DFT results

crystal & symmetry & case & functional & remark & result & measured \\
\hline
AuLaTe2 & R-3m, No. 166 & - & PET-MAD-S 1.6 (machine-learned potential) & - & volume 30.3 Å³/atom & - \\
RuCo5 & Cmmm & - & DFT-PBEsol & - & net magnetic moment 1.01 μB/atom & - \\
C2H8CdI2N4S2 & P2_1/c, No. 14 & - & r2SCAN+rVV10 & doubtful: it includes the strain energy of another functional's geometry & formation energy -0.41 eV/atom & - \\
AlPt2Ti & P4/mmm, No. 123 & -3% (001) biaxial strain & rev-vdW-DF2 & doubtful & energy relative to the unstrained cell 17.77 meV/atom & - \\
Li2Rb2SeTe & P4mm, No. 99 & - & hybrid DFT (HSE06) & - & volume 29.5 Å³/atom & - \\
C8H16N2O8S2 & P-1, No. 2 & at 1.5 gigapascals & rVV10 & - & mean electron effective mass 3.66 m_e & - \\
Sc3As2Se & P6_3/mmc, No. 194 & uniaxial strain ∥ [0001]: +3%, transverse dimensions constant & vdW-DF-cx & - & density of states within about 0.4 eV of the Fermi level 0.350 states/eV per atom & - \\
CuNi3Rh3 & Cm, No. 8 & - & hybrid DFT (HSE06) & - & calculated band gap 0.00 eV & - \\
ZrTi2Se2Te4 & P3m1, No. 156 & +1.6% (0001) biaxial strain & r2SCAN+SOC & - & density of states within about 0.2 eV of the Fermi level 0.553 states/eV per atom & - \\
C2H6Zn & P2_1/c, No. 14 & at 3 gigapascals & rMGGAC & doubtful & hole mass (harmonic mean over directions) 1.774 m_e & - \\
C12H10Cl2ZnN2O4 & P-1 & on the lattice of C12H10Cl2HgN2O4 & DFT (r2SCAN) & - & mean electron effective mass 5.49 m_e & - \\
Rb4Al5In & Imm2 & +1% biaxial strain in the (001) plane & DFT-PBEsol & - & calculated band gap 0.00 eV & - \\
Zr6IrBiSb & P-6 & - & DFT-PBEsol & - & volume 21.6 Å³/atom & - \\
molybdenum diphosphide (MoP2) & P6/mmm, No. 191 & - & hybrid DFT (HSE06) & - & calculated band gap 0.00 eV & MoP2 (orthorhombic Cmc21): band gap 0 eV (metallic, no gap) \\
copper(II) chromate (CuCrO4) & Cmcm, No. 63 & [100] axis strained uniaxially by +0.8% & DFT-PBEsol & doubtful: this method may have relaxed the cell to another structure than the given one & density of states within about 0.4 eV of the Fermi level 0.426 states/eV per atom & - \\
HfCrCN & Fdd2, No. 43 & - & DFT (r2SCAN) & - & density of states within about 0.4 eV of the Fermi level 0.185 states/eV per atom; spin polarisation near the Fermi level 40.30 %; largest spin moment on one atom 2.488 μB; energy relative to the I-4m2 order -10.62 meV/atom & - \\
Sr5N2Se2 & C2/m, No. 12 & -3% (001) biaxial strain & hybrid DFT (HSE06) & - & longest distance from Se to its first shell of neighbours 3.221 Å; strain normal to the (001) plane 2.270 % & - \\
V5Se2 & I4/mmm, No. 139 & +3% shear deformation between [100] and [001] & r2SCAN+D3(BJ) & - & mean distance to the nearest neighbour 2.529 Å; shortest distance from Se to its first shell of neighbours 2.493 Å; longest distance from Se to its first shell of neighbours 2.628 Å & - \\
Nb3Ti3CN5 & P3m1, No. 156 & - & DFT (r2SCAN) & - & formation energy -1.46 eV/atom & - \\
NbTaAl2O8 & Cm, No. 8 & - & DFT-PBEsol & - & formation energy -2.99 eV/atom & - \\
Fe2SrSe6 & P-31m, No. 162 & at 1 gigapascals & DFT (LDA) & doubtful: the cells may differ in a second way, such as a distortion that only some of them made, so their differences needn't come from the stated change & net magnetic moment 0.21 μB/atom & - \\
Al2SeS & P2_1/m, No. 11 & with the lattice vectors of Ga2SeS & rev-vdW-DF2 & - & hole mass (harmonic mean over directions) 0.476 m_e; shear modulus (Hill average) 20.35 GPa; Young's modulus (Hill average) 51.04 GPa; Poisson's ratio (Hill average) 0.254 & - \\
SnIn2Au2Sb & R3m, No. 160 & - & hybrid DFT (HSE06) & - & elastic constant C33 94.69 GPa; elastic constant C44 10.67 GPa; Poisson's ratio (Hill average) 0.408; longitudinal speed of sound in a polycrystal 3.032 km/s; transverse speed of sound in a polycrystal 1.198 km/s; elastic Debye temperature 138.5 K & - \\
SnAlRu3Y & P6_3/mmc, No. 194 & +3.6% (0001) biaxial strain & DFT (r2SCAN) & - & strain normal to the (0001) plane -2.500 % & - \\